DD-PBE0 run on Al3In5P7As in R3m, No. 160 finished: theoretical width of the largest electronic gap close to E_F = 1.279 eV, theoretical ε(lowest unoccupied) − ε(highest occupied) = 1.279 eV
HISS run on SnCd4GeO8 in C2/m, No. 12, neutral oxygen vacancy (next to 1 Ge), cell size N_atoms = 28 finished: theoretical width of the largest electronic gap close to E_F = 1.022 eV, theoretical ε(lowest unoccupied) − ε(highest occupied) = 1.022 eV
r2SCAN meta-GGA run on BaCaSbBr in R-3m, neutral Br vacancy, 32-atom cell finished: theoretical width of the largest electronic gap close to E_F = 2.002 eV, theoretical ε(lowest unoccupied) − ε(highest occupied) = 0.000 eV
sX-LDA run on β-GaCuO2 finished: theoretical width of the largest electronic gap close to E_F = 1.776 eV, theoretical ε(lowest unoccupied) − ε(highest occupied) = 1.776 eV; vs measured: band gap 1.47 eV (powder, diffuse reflectance absorption edge)